Calculated properties

| compound | space group | system | method | remark | result | observed |
|---|---|---|---|---|---|---|
| (100)-oriented SnNa₂S₃ surface | Cmc2₁, orthorhombic | - | DFT-r2SCAN | - | surface energy 0.21 J/m2 | - |
| ilmenite-type MgGeO₃ | - | - | r2SCANh | - | electronic permittivity 3.28; lowest optical vibration at Γ 209 cm⁻¹; highest vibration at Γ, with the longitudinal shift 774 cm⁻¹ | - |
| TiP-type ZrAs | - | - | DFT-r2SCAN | - | shear modulus 71 GPa; Young's modulus 179 GPa | - |
| wurtz-stannite MnCu₂SiS₄ | - | - | DFT-r2SCAN | - | shear modulus 30 GPa; Young's modulus 81 GPa | - |
| WZn₂O₄ | C2/c, monoclinic | - | r2SCAN+U | without LO-TO splitting | top optical phonon 877 cm-1 | - |
| ilmenite-type VCuO₃ | R3̄, rhombohedral | - | Boltzmann equation in r2SCAN | - | share of the lattice thermal conductivity that is tunnelling between modes at 300 K by the Boltzmann equation in r2SCAN 12.71 %; ratio of the best direction's lattice thermal conductivity to the worst's at 300 K by the Boltzmann equation in r2SCAN 1.71; lattice thermal conductivity in its worst direction at 300 K by the Boltzmann equation in r2SCAN 2.76 W/(m K); mean width of the phonons, as a share of their frequency, at 300 K by the Boltzmann equation in r2SCAN 3.83 %; mean lattice thermal conductivity in r2SCAN at 300 K 4.07 W/(m K) | - |
| LiMg3Ga3 | C2/m | (20-1) surface | DFT-r2SCAN | - | work function 3.38 eV | - |
| V₄ZnCu₃O₁₄ | P1, triclinic | - | the spin-polarised Bethe-Salpeter equation (on G0W0's levels from HSE06) | - | energy of the lowest d-d exciton by the Bethe-Salpeter equation 1.32 eV | - |
| Ru₂TaSc | Fm3̄m, cubic | - | Meep, on r2SCAN | - | wire-grid extinction ratio at 365 nm 46.9 dB; wire-grid transmittance at 365 nm 61 % | - |
| AlGa₂P₃ | I4̄m2, tetragonal | - | DFT-r2SCAN | - | shear modulus 56 GPa; Young's modulus 138 GPa | - |
| MgAg₂GeS₄ | P4̄2m, tetragonal | - | DFT-r2SCAN | - | computed band gap 0.93 eV | - |
| HgNa₂O₂ | I4/mmm, tetragonal | - | r2SCAN+rVV10 | - | density 6.19 g/cm³; energy above competing phases -146 meV/atom; cohesive energy 2.97 eV/atom | - |
| Ca₄AsCl₅ | C2/m, monoclinic | - | r2SCANh | - | static permittivity 7.0 | - |
| SnIn₂ZnO₆ | Ibca, orthorhombic | - | r2SCANh, of the electrons alone, at long wavelengths | - | refractive index 1.996; birefringence 0.013 | - |
| InGeSe₃ | R3̄, rhombohedral | - | DFT-HSE06 | - | volume 28.4 Å³/atom | - |
| VTiN₂ | R3̄m, rhombohedral | gap: HSE06, wavelength: 193, period: 100, width: 30, height: 150 | Meep, on r2SCAN | - | wire-grid extinction ratio at 193 nm 28.2 dB; wire-grid transmittance at 193 nm 28 % | - |
| ZnCu₂GeSe₂S₂ | Pmn2₁, orthorhombic | - | DD-RSH-CAM with spin-orbit coupling | - | computed excess of the least direct gap over the band gap by DD-RSH-CAM 0.00 eV | - |
| calcite-type ScBO3 | R-3c | temperature: 300 | DFT-HSE06 | - | lattice thermal conductivity in its best direction at 300 K by the Boltzmann equation in HSE06 18.79 W/(m K); mean lattice thermal conductivity with one isotope of each element at 300 K by the Boltzmann equation in HSE06 18.63 W/(m K); share of the heat-carrying phonons' scattering that is by four-phonon collisions at 300 K by the Boltzmann equation in HSE06 4.8 %; free path beyond which half of the heat is carried at 300 K by the Boltzmann equation in HSE06 31.8 nm; lattice thermal conductivity along a at 300 K by the Boltzmann equation in HSE06 18.79 W/(m K); lattice thermal conductivity along b at 300 K by the Boltzmann equation in HSE06 18.79 W/(m K) | thermal conductivity 23 W/(m K) (along c, 300 K, absolute steady-state longitudinal heat flow) |
| NbLaSi₃ | P6₃/mmc, hexagonal | - | isotropic Eliashberg theory in r2SCAN | - | superconducting temperature by isotropic Eliashberg theory in r2SCAN 5.6 K | - |
| orthorhombic LaTiO3 | Pnma | - | DFT-r2SCAN | - | width of the hyperbolic range of photon energy 0.00 eV; chroma C* 13; lightness L* 45; redness a* 1; yellowness b* 13; share of sunlight that a flat surface absorbs 75 % | - |
| Pb₃La₅As | P6₃/mcm, hexagonal | - | DFT-r2SCAN | - | density 7.68 g/cm³; energy above competing phases 16 meV/atom; cohesive energy 4.49 eV/atom; states at Fermi level 0.15 per eV per atom | - |
| Nb3Mo2Ru | Cmmm | - | DFT-r2SCAN | - | shear modulus 92 GPa; Young's modulus 244 GPa | - |
| chalcopyrite AgAlSe2 | I-42d | temperature: 300, grain: 20 | Boltzmann equation in PBEsol | - | mean lattice thermal conductivity at 300 K by the Boltzmann equation in PBEsol 0.85 W/(m K); lattice thermal conductivity in its worst direction at 300 K by the Boltzmann equation in PBEsol 0.76 W/(m K); ratio of the best direction's lattice thermal conductivity to the worst's at 300 K by the Boltzmann equation in PBEsol 1.19; mean width of the phonons, as a share of their frequency, at 300 K by the Boltzmann equation in PBEsol 4.43 %; share of the lattice thermal conductivity that is tunnelling between modes at 300 K by the Boltzmann equation in PBEsol 13.85 %; mean lattice thermal conductivity in grains of 20 nm at 300 K by the Boltzmann equation in PBEsol 0.551 W/(m K) | - |
| Zr₆N₂H | Pnnm, orthorhombic | - | isotropic Eliashberg theory in r2SCAN | - | superconducting temperature by isotropic Eliashberg theory in r2SCAN 2.0 K | - |